Relaxed structures from a DFT study of Au on Bi's site in SrBi2Ta2O9 (Cmc21)

They can include metastable forms and reference structures, such as a clean host or a free molecule. Learned potentials proposed many of the starting structures, and made any amorphous part.

A periodic cell (AuBi35O162Sr18Ta36), relaxed in r2SCAN:
252
Lattice="12.5713 8.3291 0 12.5713 -8.3291 0 0 0 -16.6749" pbc="T T T"
Au 6.038 1.434 -16.482
Bi 7.63 -1.344 -16.251
Bi 17.613 -1.232 -16.326
Bi 20.121 1.554 -16.282
Bi 17.605 4.316 -16.295
Bi 7.607 4.428 -16.312
O 10.451 -2.69 -15.539
O 14.669 -2.696 -15.516
O 2.13 0.059 -15.487
O 23.015 0.073 -15.521
O 10.45 2.849 -15.523
O 14.7 2.851 -15.519
O 10.842 -5.498 -15.398
O 14.364 -5.501 -15.383
O 14.273 0.048 -15.4
O 10.908 0.051 -15.396
O 10.895 5.603 -15.406
O 14.26 5.602 -15.4
O 6.324 -2.719 -15.095
O 18.861 -2.674 -15.136
O 6.293 0.016 -15.11
O 18.866 0.089 -15.114
O 6.375 2.844 -15.102
O 18.839 2.849 -15.092
O 8.632 -1.055 -14.159
O 12.546 -7.165 -14.104
O 12.566 -1.649 -14.078
O 16.526 -1.008 -14.107
O 21.19 1.764 -14.11
O 12.572 3.908 -14.086
O 8.637 4.577 -14.13
O 16.521 4.554 -14.12
Ta 10.484 -6.936 -14.006
Sr 12.58 -4.181 -14.003
Ta 10.508 -1.387 -14.014
Ta 14.686 -1.383 -14.012
Ta 2.166 1.404 -14.001
Sr 12.578 1.394 -13.992
Ta 10.483 4.175 -14.018
Ta 14.669 4.176 -14.014
Sr 12.579 6.968 -13.987
O 3.961 1.769 -13.794
Bi 17.562 -4.482 -13.572
Bi 7.554 -4.368 -13.505
Bi 5.017 -1.578 -13.504
Bi 20.095 -1.584 -13.514
Bi 7.59 1.195 -13.453
Bi 17.6 1.201 -13.536
O 10.458 -2.865 -12.745
O 14.687 -2.862 -12.742
O 2.054 -0.09 -12.733
O 23.035 -0.086 -12.733
O 10.441 2.697 -12.743
O 14.685 2.692 -12.743
O 10.863 -5.609 -12.614
O 14.206 -5.605 -12.619
O 10.859 -0.06 -12.624
O 14.261 -0.061 -12.623
O 10.879 5.493 -12.621
O 14.263 5.488 -12.62
O 6.296 -2.888 -12.32
O 18.822 -2.886 -12.326
O 6.287 -0.119 -12.329
O 18.859 -0.099 -12.326
O 6.336 2.673 -12.32
O 18.838 2.668 -12.319
O 16.506 -4.595 -11.363
O 3.945 -1.771 -11.364
O 8.619 -4.555 -11.321
O 12.564 -3.914 -11.289
O 21.189 -1.78 -11.325
O 8.624 0.999 -11.345
O 16.517 0.999 -11.33
O 12.557 1.628 -11.314
O 12.566 7.165 -11.282
Sr 12.567 -6.966 -11.218
Ta 10.471 -4.182 -11.23
Ta 14.661 -4.196 -11.244
Sr 12.573 -1.405 -11.207
Ta 10.487 1.379 -11.226
Ta 14.678 1.368 -11.235
Sr 12.572 4.155 -11.203
Ta 10.465 6.918 -11.231
Ta 14.661 6.926 -11.236
Bi 17.603 -1.242 -10.765
Bi 5.015 1.546 -10.755
Bi 7.517 4.332 -10.78
Bi 7.54 -1.247 -10.726
Bi 20.108 1.538 -10.747
Bi 17.602 4.314 -10.745
O 10.445 -2.696 -9.964
O 14.696 -2.709 -9.964
O 2.119 0.066 -9.958
O 23.019 0.07 -9.959
O 14.679 2.845 -9.964
O 10.45 2.85 -9.959
O 10.874 -5.504 -9.839
O 14.264 -5.507 -9.841
O 14.261 0.048 -9.845
O 10.87 0.052 -9.84
O 10.866 5.596 -9.838
O 14.276 5.597 -9.843
O 18.83 -2.702 -9.552
O 18.87 0.07 -9.556
O 6.29 2.859 -9.566
O 18.841 2.85 -9.55
O 6.294 -2.702 -9.546
O 6.271 0.076 -9.549
O 16.52 -1.008 -8.55
O 3.946 1.763 -8.57
O 16.522 4.537 -8.551
O 12.571 -7.195 -8.529
Ta 10.473 -6.933 -8.454
Ta 14.668 -6.932 -8.455
O 12.569 -1.639 -8.527
Ta 10.472 -1.383 -8.452
Ta 14.674 -1.384 -8.458
O 8.62 -1.017 -8.548
O 21.192 1.77 -8.547
O 12.573 3.916 -8.524
Ta 14.67 4.173 -8.454
O 8.617 4.545 -8.53
Sr 12.574 -4.16 -8.433
Sr 12.577 1.396 -8.424
Ta 10.46 4.177 -8.449
Sr 12.571 6.942 -8.434
Bi 7.545 -4.367 -7.97
Bi 17.601 -4.35 -7.988
Bi 5.019 -1.577 -7.968
Bi 20.111 -1.583 -7.976
Bi 7.533 1.201 -7.974
Bi 17.595 1.188 -7.972
O 10.456 -2.862 -7.185
O 14.688 -2.862 -7.183
O 2.12 -0.081 -7.181
O 23.032 -0.082 -7.181
O 10.456 2.69 -7.184
O 14.69 2.693 -7.184
O 10.878 -5.612 -7.062
O 14.266 -5.613 -7.063
O 10.874 -0.056 -7.063
O 14.273 -0.058 -7.065
O 10.879 5.494 -7.06
O 14.272 5.496 -7.065
O 6.294 -2.884 -6.768
O 18.834 -2.88 -6.779
O 6.28 -0.121 -6.779
O 18.873 -0.105 -6.771
O 6.294 2.675 -6.795
O 18.836 2.674 -6.771
O 8.624 -4.563 -5.779
O 16.518 -4.578 -5.771
O 3.948 -1.783 -5.777
O 21.199 -1.774 -5.78
O 8.621 0.997 -5.753
O 16.525 0.997 -5.782
O 12.576 7.184 -5.752
Ta 10.472 -4.182 -5.673
Ta 14.671 -4.184 -5.672
O 12.571 -3.922 -5.745
Sr 12.577 -1.399 -5.658
Ta 10.47 1.373 -5.677
Ta 14.68 1.376 -5.674
O 12.579 1.635 -5.743
Sr 12.576 4.153 -5.657
Ta 10.474 6.924 -5.676
Ta 14.671 6.928 -5.675
Sr 12.572 -6.955 -5.649
Bi 7.528 -1.258 -5.221
Bi 17.603 -1.227 -5.196
Bi 5.021 1.58 -5.187
Bi 20.105 1.556 -5.193
Bi 7.546 4.328 -5.203
Bi 17.595 4.329 -5.198
O 10.435 -2.698 -4.41
O 14.701 -2.703 -4.408
O 2.115 0.073 -4.398
O 23.033 0.075 -4.402
O 10.459 2.854 -4.405
O 14.718 2.858 -4.4
O 10.876 -5.501 -4.281
O 14.257 -5.501 -4.281
O 10.881 0.058 -4.287
O 14.277 0.053 -4.286
O 10.887 5.605 -4.285
O 14.266 5.605 -4.287
O 6.284 -2.695 -4.001
O 18.866 -2.673 -4.022
O 6.295 0.076 -4.005
O 18.869 0.079 -3.99
O 6.341 2.834 -4.014
O 18.834 2.858 -3.992
O 12.576 -7.179 -2.956
O 12.562 -1.635 -3.011
O 8.635 -0.964 -2.994
O 16.524 -1.031 -2.979
O 3.946 1.792 -3.042
O 21.195 1.778 -2.996
O 12.586 3.915 -2.978
O 8.632 4.552 -3.006
O 16.514 4.622 -2.961
Ta 10.473 -6.93 -2.895
Sr 12.576 -4.16 -2.862
Ta 10.494 -1.375 -2.9
Ta 14.67 -1.377 -2.899
Ta 2.11 1.4 -2.889
Sr 12.581 1.399 -2.882
Ta 10.474 4.178 -2.897
Ta 14.656 4.186 -2.886
Sr 12.576 6.958 -2.875
Bi 7.615 1.176 -2.591
Bi 20.111 -1.555 -2.454
Bi 7.545 -4.357 -2.409
Bi 17.56 -4.331 -2.361
Bi 4.972 -1.624 -2.389
Bi 17.599 1.204 -2.399
O 10.468 -2.856 -1.634
O 14.597 -2.838 -1.626
O 2.124 -0.084 -1.622
O 23.022 -0.085 -1.627
O 10.475 2.698 -1.629
O 14.705 2.704 -1.625
O 10.868 -5.613 -1.502
O 14.295 -5.603 -1.497
O 10.927 -0.062 -1.515
O 14.266 -0.05 -1.513
O 10.888 5.498 -1.508
O 14.241 5.502 -1.504
O 6.37 2.724 -1.288
O 6.31 -2.848 -1.21
O 18.858 -2.849 -1.239
O 18.883 -0.094 -1.218
O 6.286 -0.006 -1.207
O 18.838 2.689 -1.208
O 16.546 -4.344 -0.316
O 3.933 -1.839 -0.251
O 8.687 0.917 -0.256
O 8.613 -4.523 -0.224
O 12.562 -3.956 -0.161
O 21.207 -1.794 -0.2
O 16.524 1.002 -0.226
O 12.593 1.64 -0.19
O 12.576 7.203 -0.183
Sr 12.59 -6.929 -0.074
Ta 10.476 -4.183 -0.118
Ta 14.711 -4.178 -0.117
Ta 2.104 -1.389 -0.104
Sr 12.593 -1.423 -0.098
Ta 10.491 1.363 -0.122
Ta 14.673 1.372 -0.117
Sr 12.575 4.152 -0.094
Ta 10.488 6.933 -0.116

A periodic cell (AuBi35O162Sr18Ta36, charge +2), relaxed in r2SCAN:
252
Lattice="12.5713 8.3291 0 12.5713 -8.3291 0 0 0 -16.6749" pbc="T T T"
Au 5.659 1.197 -16.48
Bi 7.661 4.555 -16.369
Bi 17.57 -1.268 -16.309
Bi 20.071 1.497 -16.335
Bi 17.591 4.262 -16.283
Bi 7.618 -1.401 -16.25
O 10.402 -2.714 -15.509
O 14.617 -2.708 -15.499
O 2.091 0.025 -15.515
O 23.04 0.064 -15.498
O 10.484 2.847 -15.523
O 14.7 2.825 -15.508
O 10.842 -5.538 -15.369
O 14.422 -5.516 -15.389
O 10.885 0.031 -15.389
O 14.267 0.027 -15.389
O 10.926 5.587 -15.395
O 14.251 5.58 -15.411
O 6.342 -2.819 -15.063
O 18.829 -2.776 -15.104
O 6.171 -0.171 -15.125
O 18.859 0.02 -15.106
O 4.799 2.35 -15.087
O 18.819 2.772 -15.085
O 8.636 4.569 -14.163
O 12.658 -7.18 -14.081
O 12.545 -1.66 -14.059
O 16.524 -1.076 -14.115
O 8.609 -1.01 -14.094
O 4.114 1.553 -14.072
O 12.586 3.905 -14.061
O 16.524 4.509 -14.13
Ta 14.607 -6.976 -14.03
Sr 12.591 -4.177 -14.004
Ta 10.493 -1.395 -13.997
Ta 14.669 -1.387 -14.003
Sr 12.572 1.386 -13.997
Ta 22.971 1.393 -14.002
O 21.146 1.671 -14.034
Ta 10.477 4.165 -14.016
Ta 14.662 4.155 -14.013
Sr 12.583 6.92 -13.978
Bi 7.503 -4.358 -13.511
Bi 4.991 -1.613 -13.508
Bi 20.106 -1.545 -13.505
Bi 17.611 1.2 -13.533
Bi 7.578 1.118 -13.403
Bi 17.51 -4.207 -13.297
O 10.443 2.686 -12.755
O 10.449 -2.879 -12.73
O 14.699 -2.869 -12.736
O 2.224 -0.081 -12.739
O 23.096 -0.089 -12.743
O 14.675 2.687 -12.723
O 10.88 -5.63 -12.622
O 14.364 -5.627 -12.622
O 10.867 -0.071 -12.616
O 14.26 -0.063 -12.612
O 10.879 5.483 -12.617
O 14.305 5.498 -12.625
O 6.297 2.709 -12.394
O 6.301 -2.899 -12.301
O 18.823 -2.814 -12.281
O 6.251 -0.141 -12.306
O 18.873 -0.085 -12.311
O 18.804 2.673 -12.311
O 8.607 1.008 -11.45
O 21.204 -1.752 -11.355
O 8.614 -4.563 -11.302
O 16.541 -4.465 -11.292
O 12.596 -3.951 -11.33
O 3.968 -1.795 -11.289
O 16.519 1.002 -11.296
O 12.526 1.621 -11.299
O 12.603 7.175 -11.325
Sr 12.574 -6.964 -11.194
Ta 10.45 -4.201 -11.231
Ta 14.628 -4.178 -11.207
Sr 12.556 -1.411 -11.196
Ta 10.5 1.377 -11.23
Ta 14.684 1.358 -11.224
Sr 12.587 4.151 -11.216
Ta 10.487 6.916 -11.235
Ta 14.69 6.912 -11.215
Bi 7.515 -1.294 -10.702
Bi 17.593 -1.216 -10.703
Bi 5.042 1.532 -10.709
Bi 20.096 1.541 -10.731
Bi 7.578 4.338 -10.679
Bi 17.585 4.303 -10.724
O 10.474 -2.724 -9.958
O 2.114 0.07 -9.958
O 23.052 0.064 -9.96
O 10.407 2.849 -9.971
O 14.66 2.838 -9.955
O 14.653 -2.7 -9.948
O 10.889 -5.514 -9.843
O 14.282 -5.507 -9.834
O 10.81 0.046 -9.839
O 14.247 0.046 -9.836
O 10.885 5.599 -9.848
O 14.274 5.59 -9.835
O 6.322 2.857 -9.557
O 6.287 -2.717 -9.525
O 18.844 -2.692 -9.526
O 6.263 0.071 -9.542
O 18.871 0.079 -9.522
O 18.829 2.845 -9.531
O 3.957 1.751 -8.579
O 21.195 1.755 -8.551
O 8.621 4.554 -8.578
O 12.584 -7.192 -8.519
Ta 10.471 -6.939 -8.45
O 12.549 -1.627 -8.518
O 8.597 -1.059 -8.54
O 16.503 -1.018 -8.538
O 12.547 3.903 -8.53
O 16.515 4.512 -8.527
Sr 12.56 -4.165 -8.408
Ta 10.453 -1.399 -8.441
Ta 14.652 -1.383 -8.435
Ta 2.101 1.384 -8.439
Sr 12.558 1.378 -8.418
Ta 10.482 4.167 -8.448
Ta 14.667 4.161 -8.445
Sr 12.572 6.943 -8.426
Bi 7.54 -4.367 -7.954
Bi 17.604 -4.346 -7.97
Bi 5.015 -1.583 -7.931
Bi 20.109 -1.556 -7.942
Bi 7.542 1.183 -7.934
Bi 17.581 1.206 -7.95
O 10.438 -2.872 -7.17
O 14.66 -2.864 -7.17
O 2.13 -0.093 -7.176
O 23.034 -0.085 -7.175
O 10.436 2.687 -7.186
O 14.662 2.684 -7.174
O 10.869 -5.619 -7.061
O 14.271 -5.619 -7.056
O 10.846 -0.064 -7.06
O 14.253 -0.061 -7.052
O 10.857 5.489 -7.06
O 14.256 5.484 -7.062
O 6.289 -2.903 -6.751
O 18.83 -2.879 -6.767
O 6.272 -0.126 -6.753
O 18.85 -0.107 -6.753
O 6.307 2.682 -6.783
O 18.823 2.67 -6.754
O 8.61 -4.598 -5.772
O 16.51 -4.562 -5.762
O 3.942 -1.793 -5.762
O 21.19 -1.764 -5.765
O 8.601 1.003 -5.757
O 16.51 0.987 -5.774
Ta 10.458 -4.198 -5.661
Ta 14.66 -4.195 -5.66
O 12.547 -3.933 -5.732
Ta 10.459 1.365 -5.667
Ta 14.665 1.367 -5.664
O 12.559 1.621 -5.73
Ta 10.468 6.917 -5.669
Ta 14.662 6.911 -5.668
O 12.568 7.169 -5.749
Sr 12.558 -6.963 -5.647
Sr 12.549 -1.409 -5.646
Sr 12.562 4.142 -5.646
Bi 7.539 -1.235 -5.164
Bi 17.591 -1.245 -5.211
Bi 5.023 1.571 -5.172
Bi 20.098 1.552 -5.183
Bi 7.542 4.305 -5.202
Bi 17.599 4.31 -5.204
O 10.392 -2.72 -4.39
O 14.672 -2.715 -4.393
O 2.082 0.059 -4.391
O 23.034 0.059 -4.383
O 10.447 2.847 -4.402
O 14.717 2.849 -4.392
O 10.857 -5.522 -4.271
O 14.228 -5.515 -4.279
O 10.835 0.047 -4.281
O 14.261 0.045 -4.278
O 10.874 5.59 -4.28
O 14.262 5.589 -4.283
O 6.285 -2.711 -3.983
O 18.871 -2.666 -4.034
O 18.855 0.046 -3.969
O 6.282 0.09 -3.965
O 6.338 2.843 -4.002
O 18.824 2.843 -3.981
O 3.921 1.793 -3.071
O 12.515 -1.624 -3.01
O 8.608 -0.961 -2.974
O 21.173 1.758 -2.983
O 12.584 3.897 -2.963
O 8.619 4.532 -2.994
O 12.555 -7.194 -2.91
Sr 12.554 -4.165 -2.859
Ta 10.464 -1.39 -2.886
Ta 14.648 -1.383 -2.897
O 16.504 -1.057 -2.944
Ta 2.093 1.388 -2.889
Sr 12.55 1.376 -2.867
Ta 23.026 1.383 -2.883
Ta 10.46 4.163 -2.891
Ta 14.649 4.161 -2.884
O 16.507 4.614 -2.929
Sr 12.569 6.941 -2.887
Bi 20.083 -1.541 -2.529
Bi 7.568 1.214 -2.506
Bi 7.542 -4.396 -2.399
Bi 17.521 -4.345 -2.373
Bi 4.987 -1.682 -2.405
Bi 17.561 1.16 -2.387
O 10.44 -2.87 -1.604
O 14.503 -2.829 -1.617
O 2.123 -0.098 -1.62
O 22.951 -0.1 -1.603
O 10.46 2.682 -1.618
O 14.715 2.692 -1.611
O 10.842 -5.625 -1.491
O 14.3 -5.604 -1.493
O 10.872 -0.07 -1.494
O 14.242 -0.058 -1.513
O 10.871 5.483 -1.5
O 14.224 5.496 -1.504
O 18.9 -2.883 -1.273
O 6.314 -2.886 -1.182
O 6.373 -0.096 -1.162
O 18.874 -0.119 -1.207
O 6.123 2.565 -1.248
O 18.825 2.644 -1.197
O 16.522 -4.197 -0.368
O 8.6 -4.584 -0.195
O 3.945 -1.86 -0.218
O 16.51 0.935 -0.221
O 8.631 0.969 -0.169
O 12.596 1.612 -0.179
O 12.534 7.194 -0.201
Sr 12.586 -6.933 -0.109
Ta 10.456 -4.199 -0.102
Ta 14.697 -4.165 -0.122
O 12.531 -3.992 -0.122
O 21.214 -1.897 -0.098
Sr 12.57 -1.433 -0.094
Ta 10.449 1.348 -0.106
Ta 14.652 1.351 -0.113
Sr 12.573 4.117 -0.093
Ta 10.54 6.923 -0.106
Ta 14.698 6.898 -0.123

A periodic cell (AuBi35O162Sr18Ta36, charge -2), relaxed in r2SCAN:
252
Lattice="12.5713 8.3291 0 12.5713 -8.3291 0 0 0 -16.6749" pbc="T T T"
Au 4.917 1.511 -16.418
Bi 7.499 -1.17 -16.341
Bi 17.624 -1.229 -16.349
Bi 20.122 1.569 -16.31
Bi 7.502 4.261 -16.339
Bi 17.578 4.334 -16.338
O 10.482 -2.691 -15.537
O 14.712 -2.704 -15.523
O 2.123 0.064 -15.48
O 23.028 0.082 -15.532
O 10.422 2.865 -15.515
O 14.654 2.854 -15.531
O 10.865 -5.489 -15.41
O 14.341 -5.502 -15.38
O 10.863 0.062 -15.4
O 14.27 0.055 -15.413
O 10.882 5.614 -15.409
O 14.255 5.609 -15.407
O 18.825 -2.693 -15.152
O 6.275 -2.69 -15.15
O 6.222 0.024 -15.057
O 18.869 0.098 -15.144
O 18.844 2.874 -15.139
O 6.477 2.921 -14.933
O 16.514 4.514 -14.168
O 12.549 -7.163 -14.095
O 12.583 -1.628 -14.093
O 8.616 -1.067 -14.123
O 16.518 -0.987 -14.097
O 21.198 1.782 -14.147
O 12.566 3.914 -14.086
Ta 10.487 -6.926 -14.017
Sr 12.574 -4.158 -14.001
Ta 10.451 -1.374 -14.023
Ta 14.674 -1.379 -14.019
Ta 2.167 1.416 -13.998
Sr 12.567 1.394 -13.988
Ta 10.48 4.19 -14.008
Ta 14.675 4.184 -14.022
O 8.656 4.633 -14.04
Sr 12.588 6.976 -13.993
O 3.968 1.763 -13.813
Bi 7.453 1.28 -13.662
Bi 17.625 -4.386 -13.617
Bi 7.524 -4.321 -13.558
Bi 20.127 -1.598 -13.555
Bi 5.072 -1.481 -13.631
Bi 17.601 1.198 -13.553
O 10.469 -2.852 -12.752
O 14.689 2.701 -12.751
O 14.685 -2.854 -12.739
O 2.061 -0.076 -12.722
O 23.021 -0.077 -12.747
O 10.435 2.707 -12.731
O 10.859 -5.601 -12.622
O 14.221 -5.593 -12.615
O 14.262 -0.053 -12.628
O 10.847 -0.047 -12.62
O 10.923 5.507 -12.619
O 14.286 5.502 -12.62
O 18.84 -2.887 -12.363
O 6.296 -2.824 -12.38
O 18.836 2.702 -12.358
O 18.872 -0.089 -12.344
O 6.233 -0.041 -12.331
O 6.305 2.691 -12.291
O 21.201 -1.797 -11.386
O 16.505 -4.567 -11.287
O 8.614 -4.537 -11.346
O 12.551 -3.908 -11.291
O 16.513 0.99 -11.35
O 12.582 1.636 -11.315
O 12.554 7.191 -11.275
Sr 12.566 -6.951 -11.22
Ta 10.469 -4.168 -11.241
Ta 14.674 -4.184 -11.243
O 3.944 -1.758 -11.239
Ta 2.108 -1.396 -11.23
Sr 12.568 -1.394 -11.219
O 8.618 1.003 -11.185
Ta 10.445 1.375 -11.234
Ta 14.663 1.378 -11.243
Sr 12.571 4.152 -11.206
Ta 10.474 6.926 -11.243
Bi 7.538 -1.159 -10.801
Bi 17.606 -1.203 -10.785
Bi 5.012 1.567 -10.817
Bi 20.101 1.592 -10.775
Bi 7.512 4.323 -10.799
Bi 17.601 4.399 -10.794
O 10.436 -2.685 -9.969
O 14.672 -2.696 -9.965
O 22.996 0.08 -9.969
O 10.48 2.858 -9.956
O 14.689 2.86 -9.969
O 2.108 0.085 -9.95
O 10.861 -5.492 -9.847
O 14.246 -5.497 -9.839
O 10.912 0.058 -9.843
O 14.266 0.06 -9.845
O 10.852 5.608 -9.838
O 14.238 5.608 -9.843
O 6.309 -2.666 -9.575
O 18.843 -2.687 -9.583
O 6.254 0.097 -9.563
O 18.868 0.1 -9.574
O 6.286 2.859 -9.565
O 18.833 2.89 -9.576
O 8.627 -0.971 -8.576
O 16.517 -0.999 -8.564
O 21.185 1.788 -8.567
O 16.513 4.571 -8.582
O 12.55 -7.188 -8.532
Ta 10.462 -6.926 -8.465
Ta 14.666 -6.917 -8.461
O 12.57 -1.634 -8.522
Ta 10.466 -1.362 -8.469
Ta 14.671 -1.374 -8.466
O 3.932 1.798 -8.519
O 12.573 3.924 -8.517
Ta 10.459 4.179 -8.458
Ta 14.671 4.185 -8.466
O 8.615 4.543 -8.524
Sr 12.563 -4.147 -8.443
Sr 12.57 1.405 -8.437
Sr 12.564 6.954 -8.439
Bi 7.526 -4.332 -7.999
Bi 17.589 -4.349 -8.007
Bi 20.107 -1.579 -7.989
Bi 5.04 -1.549 -8.009
Bi 7.524 1.227 -8.021
Bi 17.605 1.208 -7.991
O 10.445 -2.847 -7.193
O 14.691 -2.845 -7.183
O 2.099 -0.063 -7.175
O 23.014 -0.073 -7.189
O 10.453 2.702 -7.178
O 14.693 2.707 -7.189
O 10.868 -5.603 -7.069
O 14.24 -5.597 -7.066
O 10.871 -0.049 -7.063
O 14.266 -0.048 -7.071
O 10.88 5.503 -7.065
O 14.27 5.506 -7.066
O 6.287 -2.867 -6.804
O 18.831 -2.865 -6.789
O 6.268 -0.075 -6.801
O 18.868 -0.097 -6.793
O 6.297 2.7 -6.801
O 18.846 2.681 -6.799
O 16.51 -4.556 -5.797
O 8.622 -4.543 -5.775
O 12.57 -3.911 -5.761
O 3.943 -1.767 -5.771
O 21.193 -1.768 -5.798
O 8.619 1.004 -5.762
O 16.518 1.011 -5.788
O 12.57 1.636 -5.754
O 12.566 7.192 -5.754
Sr 12.568 -6.949 -5.659
Ta 10.471 -4.171 -5.689
Ta 14.668 -4.177 -5.685
Sr 12.571 -1.394 -5.664
Ta 10.461 1.378 -5.681
Ta 14.669 1.381 -5.684
Sr 12.568 4.155 -5.663
Ta 10.468 6.931 -5.684
Ta 14.669 6.934 -5.683
Bi 7.54 -1.192 -5.194
Bi 17.61 -1.212 -5.202
Bi 5.031 1.562 -5.222
Bi 20.115 1.583 -5.208
Bi 7.526 4.332 -5.214
Bi 17.592 4.362 -5.203
O 10.481 -2.695 -4.416
O 14.686 -2.698 -4.404
O 2.11 0.075 -4.397
O 23.026 0.084 -4.413
O 10.452 2.859 -4.405
O 14.67 2.858 -4.412
O 10.881 -5.491 -4.293
O 14.263 -5.494 -4.289
O 10.878 0.06 -4.284
O 14.271 0.058 -4.291
O 10.872 5.615 -4.289
O 14.254 5.609 -4.291
O 6.287 -2.671 -4.01
O 18.848 -2.678 -4.015
O 6.254 0.092 -4.008
O 18.869 0.109 -4.016
O 6.312 2.845 -4.036
O 18.846 2.886 -4.02
O 12.579 -7.177 -2.983
O 12.578 -1.621 -2.981
O 8.624 -1.066 -3.046
O 16.516 -0.996 -2.998
O 3.951 1.783 -3.039
O 21.203 1.78 -3.015
O 12.557 3.922 -2.974
O 16.512 4.525 -3.022
O 8.623 4.574 -3.007
Ta 10.479 -6.921 -2.905
Ta 14.681 -6.922 -2.9
Sr 12.576 -4.147 -2.88
Ta 10.47 -1.373 -2.908
Ta 14.668 -1.373 -2.902
Sr 12.565 1.403 -2.882
Ta 10.468 4.185 -2.903
Ta 14.665 4.188 -2.901
Sr 12.573 6.962 -2.876
Bi 7.534 -4.318 -2.425
Bi 17.601 -4.349 -2.392
Bi 20.117 -1.561 -2.417
Bi 5.034 -1.52 -2.419
Bi 17.603 1.23 -2.431
Bi 7.516 1.271 -2.392
O 10.494 -2.853 -1.634
O 14.671 -2.842 -1.62
O 2.122 -0.067 -1.62
O 23.052 -0.071 -1.639
O 10.426 2.706 -1.625
O 14.654 2.707 -1.633
O 10.886 -5.602 -1.512
O 14.269 -5.599 -1.511
O 10.845 -0.051 -1.507
O 14.255 -0.045 -1.512
O 10.879 5.504 -1.51
O 14.269 5.509 -1.513
O 6.276 -0.099 -1.259
O 6.427 2.819 -1.276
O 6.288 -2.864 -1.238
O 18.815 -2.813 -1.206
O 18.865 -0.078 -1.238
O 18.851 2.69 -1.246
O 16.542 -4.529 -0.288
O 21.199 -1.724 -0.258
O 8.63 -4.527 -0.241
O 12.592 -3.941 -0.171
O 3.941 -1.812 -0.221
O 8.603 1.022 -0.19
O 16.512 1.047 -0.25
O 12.542 1.637 -0.197
O 12.587 7.2 -0.197
Sr 12.586 -6.939 -0.083
Ta 10.479 -4.174 -0.125
Ta 14.703 -4.186 -0.125
Ta 2.108 -1.381 -0.111
Sr 12.569 -1.408 -0.1
Ta 10.463 1.385 -0.117
Ta 14.667 1.378 -0.127
Sr 12.575 4.163 -0.101
Ta 10.47 6.933 -0.124
